Calculated properties

tetragonal InSi₅ [No. 123], same cell size and shape as InAl₅ | DFT (r2SCAN) | mean distance to the nearest neighbour 2.700 Å | mean distance from the Si site to its 12 nearest neighbours 2.860 Å
monoclinic Bi₂Te₂Se [No. 11] | r2SCAN0 | theoretical smallest direct gap 1.687 eV; vs measured: Bi2Te2Se (R-3m): band gap = 0.3 eV
trigonal Sr₂CN₂F₂ [No. 164] | GLLB-SC | mean electron effective mass 0.66 m_e
BaSr2CoSi2O8 [P-3m1] | hybrid DFT (HSE06) | net magnetic moment 0.21 μB/atom
rhombohedral Sc₂In₂Ga₃N₇ [No. 160] | DFT-PBEsol | formation energy -0.56 eV/atom
orthorhombic TiNb₂Al₉ [No. 69], P = 7.5 GPa | DFT (r2SCAN) | density of states within about 0.4 eV of the Fermi level 0.257 states/eV per atom
AlB2-type WB₂ | DFT-PBEsol | density 13.07 g/cm³ | mean distance to the nearest neighbour 1.960 Å | lattice constant a 3.008 Å | lattice constant c 3.332 Å | mean distance from the W site to its 12 nearest neighbours 2.406 Å; vs measured: a = 3.02, c = 3.05 Å (AlB2 type); WB2 (phase not stated): density = 13 g/cm³
AuCd-type NbPt | PET-OMat-S (machine-learned potential) (remark: without LO-TO splitting) | highest zone-center phonon frequency 204 cm-1
orthorhombic Zr₂ZnAl [No. 47] | hybrid DFT (HSE06) | density of states within about 0.2 eV of the Fermi level 0.575 states/eV per atom | mean Fermi velocity 3.545 10⁵ m/s
orthorhombic Mn₄ZnAl [No. 65] | DFT-PBEsol | bulk modulus 220 GPa
rhombohedral Cs₄ZnP₂ [No. 166], (0001)-plane biaxial strain: -0.8% | HISS+SOC | theoretical smallest direct gap 2.044 eV
Te4O4SeS3 [Cm] | DFT (LDA) (remark: doubtful: it includes the strain energy of another functional's geometry) | energy of mixing from TeOSe and TeOS in the P21/m structure 3.924 meV/atom
C40 VSi₂ [No. 180], (11-20)-plane biaxial strain: -1% | SCAN | volume 12.3 Å³/atom; vs measured: unstrained VSi2 (P6422): volume = 12.82 Å³/atom (diffraction)
triclinic MgBi₂F₁₂ [No. 2] | r2SCAN+rVV10 (remark: doubtful) | hole mass (harmonic mean over directions) 4.210 m_e
orthorhombic SrIrZn [No. 74] | DFT (r2SCAN) | formation energy -0.30 eV/atom
orthorhombic ordered YSc₀.₅In₀.₅N₂ [No. 65], P = 4 GPa | DFT-PBEsol (remark: doubtful) | static dielectric constant 76.3
tetragonal HfSc₂Ru₃ [No. 123] | HISS | density of states within about 0.2 eV of the Fermi level 0.385 states/eV per atom
L12 MnNi3 [Pm-3m], +2% uniaxial strain along [110] | MVS | net magnetic moment 1.41 μB/atom; vs measured: unstrained MnNi3 (Cu3Au type, Pm-3m): saturation moment per atom = 1.1 μB (0 K, ordered)
orthorhombic FeB₂ [No. 62], P = 10 GPa | hybrid DFT (HSE06) | theoretical smallest direct gap 1.454 eV
GeSbTe3 [R3m], -2.4% uniaxial strain along [1-100], other dimensions held | optB88-vdW | density of states within about 0.2 eV of the Fermi level 0.539 states/eV per atom | energy relative to the unstrained cell 3.450 meV/atom | uniaxial stress, positive in tension -1.539 GPa
trigonal SrLaAg₂Ga₂ [No. 164], ε_[11-20] = +1.2%, uniaxial | DFT-PBEsol | lowest optical phonon at the zone centre (negative if imaginary) 68.18 cm⁻¹
rock-salt ScSe [Fm-3m], -2% biaxial strain in the (001) plane | LAK | volume 20.4 Å³/atom; vs measured: unstrained ScSe (Fm-3m): volume = 20.09 Å³/atom (diffraction)
trigonal RbPbTlBr₆ [No. 149], (11-20)-plane biaxial strain: +1.5%, cell clamped out of plane | hybrid DFT (HSE06) | theoretical band gap 2.25 eV
Cs2CaS2 [Ibam] | DFT (LDA) (remark: doubtful: it includes the strain energy of another functional's geometry) | formation energy -1.55 eV/atom
orthorhombic Bi₂OSe₂ [No. 36] | vdW-DF2 | mean electron effective mass 0.32 m_e
cubic CuPd₂In [No. 225], same cell size and shape as HfPd₂In | HISS | lowest optical phonon at the zone centre (negative if imaginary) 76.98 cm⁻¹
rhombohedral Sr₂TeBr₂ [No. 166], ε_[0001] = +1.5%, uniaxial | MACE-MPA-0+D3(BJ) (machine-learned potential) | volume 36.8 Å³/atom
tetragonal LiBeP [No. 129], uniaxially strained by +1.5% along [001], zero transverse strain | mBJ | theoretical band gap 1.85 eV
rhombohedral Pt₂Al₃ [No. 166] | DFT-PBEsol | volume 15.0 Å³/atom
orthorhombic BiN₂F₅ [No. 71], same cell size and shape as SbN₂F₅ | HSE06+D3(BJ) | theoretical band gap 4.80 eV
cubic TaV₃C₄ [No. 221] | PET-OMAD-S (machine-learned potential) | formation energy -0.52 eV/atom
tetragonal ScTiV₂P₂ [No. 107], same cell size and shape as ScZrV₂P₂ | PET-OMAD-S (machine-learned potential) | lowest optical phonon at the zone centre (negative if imaginary) 173.5 cm⁻¹